Calculated properties

1. Mg2SeTe (#129), 2/2 SL: GLLB-SC average electron effective mass 0.30 m_0
2. chalcopyrite MgSiN2 (I-42d), +4.5% uniaxial strain along [110], other dimensions held: hybrid DFT (HSE06) theoretical band gap 4.74 eV [measured: unstrained MgSiN2 (wurtzite-type superstructure, orthorhombic, Pna21): band gap 5.6 eV (powder, X-ray absorption and emission spectroscopy)]
3. molybdenum aluminum gallium antimonide (Mo3AlGa2Sb3) (#42), (100) plane strained biaxially by -0.8%: DFT-PBEsol density of states within about 0.2 eV of the Fermi energy 0.150 states/eV per atom, E_strained − E_unstrained 2.562 meV/atom, average in-plane normal stress (+ tensile, − compressive) -3.142 GPa
4. W3Rh (Pm-3n): HSE03+SOC atomic volume 15.3 Å³ per atom
5. ZrCuPdAl (F-43m): DFT-PBEsol (remark: without LO-TO splitting) highest Γ-point phonon frequency 252 1/cm
6. lanthanum palladium indium silicide (LaPdIn2Si) (#44): HISS atomic volume 21.9 Å³ per atom
7. lead cadmium sulfide (PbCdS2) (#156): r2SCAN+rVV10 E_f -0.68 eV per atom
8. intermetallic Hf4IrAu (#123): HSEsol theoretical band gap 0.00 eV
9. Zr3S2Se4 (P-3m1), on the lattice of Pt3S2Se4: rVV10 (remark: without LO-TO splitting) highest Γ-point phonon frequency 334 1/cm
10. Ba2GeO4 (#40): mBEEF atomic volume 18.2 Å³ per atom
11. BaCaNi (P21/m): DFT (r2SCAN) a 6.169 Å, lattice parameter b 4.180 Å, c-axis lattice parameter 8.405 Å, calculated density 3.679 g/cm^3, ⟨d_NN⟩ 2.806 Å, β (conventional cell) 100.4 °
12. zirconium tantalum aluminum carbide (Zr3Ta2AlC2) (#156): DFT-PBEsol (remark: without LO-TO splitting) highest Γ-point phonon frequency 641 1/cm
13. potassium lithium fluoride (KLi5F6) (#12): PBEsol+D3(BJ) (remark: doubtful) m_h* (harmonic average over directions) 2.563 m_0
14. AsCd2Ge2P3 (#5), uniaxial strain ε = -1% along [100]: vdW-DF-cx atomic volume 23.3 Å³ per atom
15. intermetallic BaCaPbBi (#47): PET-OMAD-S (machine-learned potential) polycrystalline shear modulus in the Voigt-Reuss-Hill approximation 18.65 GPa, Young's modulus E in the Hill approximation 46.51 GPa, ν_H 0.247, polycrystalline P-wave velocity 2.740 km s⁻¹, aggregate shear-wave velocity V_S 1.589 km s⁻¹, Θ_D (elastic) 163.1 K
16. Pb3Sn2Se4Te (R3m), +2.25% shear strain between [0001] and [1-100]: PET-MAD-S 1.6 (machine-learned potential) E_strained − E_unstrained 1.564 meV/atom, tangential stress 0.777 GPa